compound; symmetry; case; functional; calculated band gap [eV]; measured
BaMg2SeS2; Immm, orthorhombic; -; evGW@r2SCAN; 3.58; -
Mn2CoGe; F-43m, cubic; sheared by +4.5% between the [110] and [001] axes; PBEsol+DMFT; 0.00; -
PdNi2AgSn2; Cmmm, orthorhombic; under biaxial strain of +1.6% in the (100) plane; HSE12s; 0.00; -
Ti4Si2CN; P-3m1, trigonal; -; DFT-PBEsol; 0.00; -
W2Co; Fmmm; -; DFT (LDA); 0.00; -
CaClI; C2/m, monoclinic; [001] axis strained uniaxially by -1.5%; evGW0@r2SCAN; 7.01; -
LaZn; Imma; -; AM05; 0.00; LaZn (B2, Pm-3m): band gap = 0 eV (a metal, no gap)
Ag4Au2TaNbSe4S4; Pmm2; -; r2SCAN+SOC; 1.41; -
In2NAs; P-4m2; -1.6% biaxial strain in the (001) plane; DFT (r2SCAN); 0.00; -
Na2CdS2; P3m1, trigonal; -; hybrid DFT (HSE06); 2.03; -
MgF2; Pbcn; -; GW (G0W0 from r2SCAN); 12.15; MgF2 (P42/mnm): band gap = 12.4 eV (reflectance)
NiAs-type titanium monoselenide; P6_3/mmc, hexagonal; under biaxial strain of +2% in the (11-20) plane; hybrid DFT (HSE06); 0.00; -
tin niobate; C2/c, monoclinic; [100] axis strained uniaxially by -1.2%; hybrid DFT (HSE06); 2.49; unstrained SnNb2O6 (C2/c): optical gap = 2.33 eV (roughly, with about 2.45 eV in most powders from a flux, at an unstated temperature, by diffuse reflectance)
Nb4Rh4Sn3Sb; P-43m; -1% biaxial strain in the (111) plane; optB88-vdW; 0.00; -
hafnium disulfide; R-3m, rhombohedral; external pressure of 0.5 GPa; DD-r2SCANH; 1.92; HfS2 (hexagonal) at ambient pressure: band gap = 2.0 eV (indirect)
BaMgGe; Pnma, orthorhombic; -; hybrid DFT (HSE06); 0.37; -
BaAg2SnS4; I222, orthorhombic; -; evGW@r2SCAN; 1.82; band gap = 1.77 eV (powder, UV-Vis-NIR diffuse reflectance)
Pd8Te; I4/mmm; +2% uniaxial strain along [001], other dimensions held; optB88-vdW; 0.00; -
AlGa2P2Sb; Cm, monoclinic; under biaxial strain of -2% in the (100) plane; DFT (LDA); 0.44; -
Ag2HgGeSe2Te2; Fmm2; +3% uniaxial strain along [100]; sX-LDA; 0.23; -
InSbSe3; Cmc21; -1.5% uniaxial strain along [100]; GW (G0W0 from HSE06); 0.90; unstrained InSbSe3 (Pnma): band gap = 0.92 eV (optical measurement)
YPd2As2; P-3m1, trigonal; -; hybrid DFT (HSE06); 0.00; -
HgTlAs3O6; R3, rhombohedral; -; HSE03; 2.63; -
Lu3SnC; Pm-3m, cubic; fixed Sc3SnC cell; hybrid DFT (HSE06); 0.00; -